DFT results

crystal  symmetry  case  theory  remark  result  measured
TaNbSe3  P21/m, #11  +1.5% uniaxial strain along [010]  PET-OMAD-S (machine-learned potential)  -  energy relative to the unstrained structure 1.237 meV/atom; σ_uniaxial (tensile > 0) 1.393 GPa  -
vanadium(IV) oxide (VO2)  I4/mmm, #139  -1% biaxial strain in the (100) plane  DFT (r2SCAN)  -  mean atomic volume 23 Å3/atom  unstrained VO2 (P21/c): volume = 9.84 Å³/atom (diffraction)
BaAlGeH  P3m1, #156  -  DFT (PBE)  -  heat of formation -0.5 eV atom⁻¹  -
TaVP2  C2  +1% biaxial strain in the (001) plane, other dimensions held  DFT (PBEsol)  -  energy relative to the unstrained structure 4.240 meV/atom; ⟨σ∥⟩ (tension positive) 4.751 GPa  -
tetragonal SrZrO3  I4/mcm  -3% uniaxial strain along [110], other dimensions held  PBE0@PBE  -  theoretical smallest direct gap 6.258 eV  -
NbMoPt6  P-6m2  +2% uniaxial strain along [0001], other dimensions held  r2SCAN+rVV10  -  DOS within ~0.2 eV of EF 0.521 states/eV per atom  -
tantalum(V) oxide (Ta2O5)  Cmmm, #65  -  DFT (PBE)  doubtful  effective mass of electrons 0.42 m_e  -
Ba2Mn3As2O2  I4/mmm, #139  on the lattice of Ba2Zn3As2O2  HSEsol  -  theoretical energy band gap 0.0 eV  -
Sc2InGaO6  P-3m1  -  DFT (PBE)  -  effective mass of electrons 0.29 m_e  -
ordered W0.5Mo0.5O3  Pmm2, #25  -  DFT (PBEsol)  doubtful: the gap is so narrow that the bands may be inverted  hole conductivity effective mass (directional harmonic mean) 1.666 m_e  -
Sb2SSe2  P3m1, #156  at 3 GPa  revPBE+D3(BJ)  -  theoretical energy band gap 0.3 eV  Sb2SSe2 (alloy, Pnma): band gap = 1.25 eV (nanostructure, optical absorption)
InGaSSe  -  two-dimensional crystal  MS2  doubtful  ionization potential 6.5 eV  -
Mo4S7Se  P3m1  -4.5% biaxial strain in the (0001) plane  GLLB-SC  -  theoretical energy band gap 1.2 eV  -
wurtzite gallium monoarsenide  P63mc, #186  +1.5% biaxial strain in the (0001) plane, other dimensions held  PET-OMAD-S (machine-learned potential)  -  lowest zone-center optical phonon frequency (negative if imaginary) 54.56 1/cm  -
ordered Sn0.2Si0.8C  I-4m2, #119  at 5 GPa  DFT (PBE)  -  theoretical energy band gap 1.1 eV  -
magnesium hafnate (MgHfO3)  P4mm, #99  -  MACE-MPA-0 (machine-learned potential)  doubtful: it relaxed to a cell whose proportions differ from the given one's by over 8%  mean atomic volume 15 Å3/atom  -